Simulation summary

r2SCAN run on Sc3Ru4Si in P4/mmm, neutral antisite ruthenium on the silicon sublattice, 32-atom cell, from the pure elements finished: ΔEf = 2.30 eV
PBEsol+DMFT run on Ta2RuAl3 in P6_3/mmc finished: maximum long-time d-shell magnetic moment in the paramagnetic phase = 0.127 μB, largest instantaneous d-shell magnetic moment = 1.453 μB, quasiparticle mass enhancement 1/Z = 1.054
r2SCAN run on Nb2RhAl3 in P6_3/mmc, neutral antisite rhodium on the aluminum sublattice, 36-atom cell, from the pure elements finished: ΔEf = 0.47 eV
PBEsol run on KAlSe2 in C2/c finished: E_form = -1.10 eV per atom
r2SCAN run on YPt2Si in Pnma, (100) surface plane, 7.3 Å film finished: ⟨dNN⟩ = 2.547 Å, height difference between the highest and lowest nuclei in the film = 5.858 Å, shortest interatomic distance d_min = 2.405 Å
MS2 run on tetragonal zircon bismuth vanadate, aluminum substituting for vanadium, 1 in 6 (remark: doubtful: it includes the strain energy of another functional's geometry) finished: substitution energy E_sub = 3.11 eV
optB88-vdW run on α-PbO2 in Pbcn, Ge substituting for Pb, 1 in 8 (remark: doubtful: it includes the strain energy of another functional's geometry) finished: substitution energy E_sub = -1.75 eV
PBEsol run on Sc3Te4 in C2/m, (110) surface plane, 7.8 Å film finished: specific surface energy = 0.68 J m⁻²
MACE-MPA-0 (machine-learned potential) run on D0c Pt3Al, molybdenum substituting for aluminum, 1 in 8 (remark: doubtful) finished: substitution energy E_sub = 1.63 eV
rVV10 run on InGeS3 in P-31m, two-dimensional structure, 1 layer finished: E_form = -0.47 eV per atom
HSE06 run on manganese disulfide (MnS2) in P6_3mc, two-dimensional structure, 1 layer finished: maximum local spin moment = 3.337 μB
EAM (force field) run on CsCl-type PdMg finished: volume = 18.0 Å³ per atom; vs experimental value: volume = 15.78 Å³/atom (diffraction)
mBEEF run on tin telluride (SnTe) in P6_3/mmc, (11-20) surface plane, 10.8 Å film finished: mean density of states in a window of roughly ±0.2 eV centred on EF = 0.221 states/eV per atom
SevenNet-l3i5 (machine-learned potential) run on Hf2Ti2Ni4Si3Ge in Cm finished: bulk modulus = 154 GPa
PBEsol run on Mg2CdHgSe4 in P3m1, (11-20) surface plane, 4.3 Å film finished: specific surface energy = 0.31 J m⁻²
vdW-DF3-opt2 run on Pt8Ge in I4/mmm, (110) surface plane, 11.7 Å film (remark: doubtful: it includes the strain energy of another functional's geometry) finished: specific surface energy = 2.21 J m⁻²
HSE06 run on BaRhZn2 in R3m, (11-20) surface plane, 6.5 Å film finished: vacuum work function = 2.95 eV
HSE12s run on MgAgInSe3 in Cm, (010) surface plane, 8.5 Å film finished: theoretical lowest direct band-gap energy E_dir = 2.469 eV
r²SCAN+D3(BJ) run on ZrTiSe2Te2 in P3m1, sulfur substituting for tellurium (next to 3 Ti), 1 in 8 finished: a = 3.747 Å, cell parameter along the c axis = 12.81 Å, mean distance between the dopant and its 3 nearest neighbours = 2.452 Å, ΔV_atom/V_atom = -1.903 %
PBEsol+SOC run on UHg2 in P6/mmm (remark: doubtful: differences from other cells or methods may come from unequal k-meshes, smearings or other settings) finished: mean density of states in a window of roughly ±0.2 eV centred on EF = 1.596 states/eV per atom, maximum local spin moment = 2.657 μB, magnitude of the largest atomic orbital magnetic moment = 1.739 μB
PBEsol run on ScAl3Se4Te2 in C2 finished: average distance from Sc to its 6 nearest neighbors = 2.733 Å, average distance from Al to its 6 nearest neighbors = 2.640 Å
PBEsol run on ordered AlAs0.75Sb0.25 in I-42m, phosphorus substituting for arsenic (site 1 of 2), 1 in 15 finished: substitution energy E_sub = -0.18 eV
r2SCAN run on Cs2PdI2Cl4 in I4/mmm, (100) surface plane, 4.0 Å film finished: specific surface energy = 0.17 J m⁻²
r2SCAN run on SrLaNiO4 in I4mm, (100) surface plane, 7.6 Å film finished: theoretical band gap = 0.00 eV
SevenNet-0 (machine-learned potential) run on HfZn3Al3 in R-3m finished: modulus of rigidity (Hill average) = 29.57 GPa, modulus of elasticity (Hill average) = 78.93 GPa, single-crystal elastic constant C11 = 133.7 GPa, single-crystal elastic constant C12 = 65.12 GPa, single-crystal elastic constant C13 = 53.94 GPa, single-crystal elastic constant C33 = 108.5 GPa
BEEF-vdW run on Ba2ZnO3 in C2/c, gold substituting for zinc, 1 in 4 finished: net spin magnetisation per cell = 1 μB, maximum local spin moment = 0.287 μB
r2SCAN run on SrIrO4 in C2/c, (001) surface plane, 7.6 Å film finished: specific surface energy = 0.61 J m⁻²
DD-r²SCANH+SOC run on ordered CdSe0.8Te0.2 in I-4 finished: theoretical maximum bandgap in the neighbourhood of the Fermi energy = 1.623 eV, theoretical E_gap (HOMO-LUMO) = 1.623 eV; vs experimental value: CdSe0.8Te0.2 (alloy, P63mc): band gap = 1.56 eV (film, optical absorption)
r2SCAN run on K2TaRuO6 in Fm-3m, molybdenum substituting for tantalum, 1 in 4 (remark: not the ground state; doubtful) finished: substitution energy E_sub = 2.67 eV
PBEsol run on AuBi in Fm-3m, (110) surface plane, 14.4 Å film finished: vacuum work function = 4.45 eV
rev-vdW-DF2 run on Hf4ZrS9Se in P3m1, neutral Hf vacancy (site 2 of 4), 60-atom cell, from the pure elements (remark: doubtful: it includes the strain energy of another functional's geometry) finished: ΔEf = 6.25 eV
r2SCAN run on Zn2Sn2NAs3 in C2 finished: theoretical E_gap (HOMO-LUMO) = 0.000 eV